{"formula": "Y2(SO4)3", "sg": "C222, no. 21", "xc": "r²SCAN", "computed band gap [eV]": 5.95}
{"formula": "LiHf2N3", "sg": "Cmcm", "xc": "HSE06", "computed band gap [eV]": 1.82}
{"formula": "YCdTlPb", "sg": "Pmmm, no. 47", "xc": "r²SCAN", "density [g/cm³]": 9.81, "energy above competing phases [meV/atom]": 11, "cohesive energy [eV/atom]": 2.89, "states at Fermi level [per eV per atom]": 0.42}
{"formula": "Ni2AlSi3", "sg": "P-4m2, no. 115", "xc": "phonons alone in PBEsol, at 300 K", "mean free path of electrons at 300 K [nm]": 25.2}
{"formula": "PtAu4", "sg": "I4/m, no. 87", "xc": "r²SCAN", "density [g/cm³]": 19.18, "energy above competing phases [meV/atom]": 27, "cohesive energy [eV/atom]": 3.82, "states at Fermi level [per eV per atom]": 0.30}
{"formula": "LiY2Sn6", "sg": "Cmmm, no. 65", "xc": "r²SCAN", "formation energy [eV per atom]": -0.46}
{"formula": "BaGaSiH", "sg": "P3m1", "xc": "r²SCAN", "volume [Å³ per atom]": 20.8, "measured": "volume 21.11 Å³/atom (diffraction)"}
{"formula": "CaZnSi2", "sg": "Cmcm, no. 63", "xc": "LDA", "volume [Å³ per atom]": 17.8}
{"formula": "Na3As-type Na3Sb", "xc": "r²SCAN with independent particles and r²SCAN's gap, where absorption reaches 1 per μm", "photon energy at which absorption reaches 1 per μm [eV]": 1.07}
{"formula": "K2SbF5", "sg": "Cmcm, no. 63", "xc": "r²SCAN+rVV10", "lowest optical vibration [cm⁻¹]": 16, "highest vibration at Γ, with the longitudinal shift [cm⁻¹]": 577, "total width of the hyperbolic ranges [cm⁻¹]": 300, "lowest polar vibration [cm⁻¹]": 50}
{"formula": "K3Cl2F5", "sg": "P-3m1, no. 164", "xc": "HSE06", "remark": "without LO-TO splitting", "highest zone-center phonon frequency [cm⁻¹]": 602}
{"formula": "TiNi3-type ThPd3", "sg": "P6_3/mmc, no. 194", "xc": "r²SCAN", "density [g/cm³]": 12.36, "energy above competing phases [meV/atom]": -100, "cohesive energy [eV/atom]": 5.51, "states at Fermi level [per eV per atom]": 0.22}
{"formula": "Ca3Co4Ge4", "sg": "I-43m, no. 217", "xc": "r²SCAN", "formation energy [eV per atom]": -0.44}
{"formula": "SbSe2", "sg": "P-3m1, no. 164", "xc": "anisotropic Eliashberg theory in PBEsol", "superconducting temperature by anisotropic Eliashberg theory [K]": 6.4}
{"formula": "Li2PO2N", "sg": "Cmc2_1, no. 36", "case": "wavelength: 532", "xc": "at 532 nm, r²SCAN carried to HSE06's gap by Miller's rule", "largest phase-matched effective d at 532 nm [pm/V]": 0.41, "phase-matched d²/n³ at 532 nm [pm²/V²]": 0.04, "powder's d at 532 nm [pm/V]": 0.48, "d for like polarisations at 532 nm in the best direction [pm/V]": 0.70}
{"formula": "PbNiO3", "sg": "R-3", "xc": "r²SCAN+U", "density [g/cm³]": 8.68, "energy above competing phases [meV/atom]": 44}